Computed values

DFT-PBE run on Tl4SnS4 (space group P-43m) finished: electron band mass = 0.41 mₑ
PBE+D3(BJ) run on Cd1 H2 O2 (space group P-3m1), (0001) biaxial strain, ε = -1% finished: mean atomic volume = 9.9 A^3/atom [experimental value: unstrained Cd1 H2 O2 (Cm): volume = 9.85 Å³/atom (diffraction)]
WC run on Al3 Co1 (space group Pm-3m), ε_[111] = -2.4%, uniaxial (remark: doubtful) finished: mean carrier speed at the Fermi energy = 5.543 10⁵ m/s
SevenNet-l3i5 (machine-learned potential) run on Ca2 Cd1 Se4 Zn1 (space group P4/mmm) finished: lowest optical phonon frequency at Γ (imaginary shown as negative) = -124.2 cm⁻¹
DFT-PBE run on C54 TiSi2 (space group Fddd), ε_[100] = +0.75%, uniaxial finished: longest Ti–neighbour distance in the first coordination sphere = 2.783 angstrom, mean ε_trans = -0.107 %
MACE-MPA-0 (machine-learned potential) run on Hg3 P2 (space group Pn-3m) finished: compression modulus = 49 GPa
DFT (LDA) run on As2 Se3 (space group C2/m) finished: calculated smallest direct gap = 0.582 eV [experimental value: As2 Se3 (phase not stated): smallest direct gap = 2.0 eV (single crystal, 300 K, optical absorption)]
DFT-PBE run on Cu1 Pt3 (space group Pmmm), ε_[001] = +1.2%, uniaxial finished: cell length a = 2.761 angstrom, lattice parameter b = 3.877 angstrom, lattice constant c = 5.549 angstrom, ρ_calc = 18.14 g/cm^3, average nearest-neighbor distance ⟨dNN⟩ = 2.723 angstrom, shortest Pt–neighbor distance in the first coordination shell = 2.697 angstrom
AM05 run on zinc-blende GeC (space group F-43m) (remark: doubtful: it includes the strain energy of another functional's geometry) finished: energy per atom referenced to the Pm structure = -347.9 meV/atom
DFT-PBEsol run on HfCd2 (space group P63/mmc), -1% biaxial strain in the (0001) plane finished: cell length a = 5.538 angstrom, lattice constant c = 8.989 angstrom, ρ_calc = 11.22 g/cm^3, average nearest-neighbor distance ⟨dNN⟩ = 2.881 angstrom, shortest Cd–neighbor distance in the first coordination shell = 2.680 angstrom, longest Cd–neighbour distance in the first coordination sphere = 3.229 angstrom
DFT-PBEsol run on La2AlAs3 (space group P-6m2), at 2 GPa finished: calculated VBM–CBM gap = 0.00 eV
DFT (LDA) run on Cd1 Hg1 Se1 Te1 (space group Pmm2) finished: mean atomic volume = 30.1 A^3/atom
DFT-PBEsol run on Al1 Cu1 Pt1 (space group P3m1) (remark: without LO-TO splitting) finished: maximum zone-center phonon frequency (no LO-TO splitting) = 351 cm⁻¹
DFT-PBEsol run on Ni2 Sb1 Zr1 (space group P63/mmc) finished: formation enthalpy = -0.62 eV atom⁻¹
DFT-PBEsol run on B2 CsF finished: average high-frequency dielectric constant = 2.749, n_avg (long-wavelength limit, mean over directions) = 1.658, birefringence Δn (ne − no) = 0.000 [experimental value: CsF (Fm-3m): electronic permittivity = 2.2, refractive index = 1.48 (at 390 nm)]
PET-MAD-S 1.6+D3(BJ) (machine-learned potential) run on trigonal Te (space group P3121), +0.75% biaxial strain in the (11-20) plane finished: mean atomic volume = 35.1 A^3/atom [experimental value: unstrained Te (P3121): volume = 34.00 Å³/atom (diffraction)]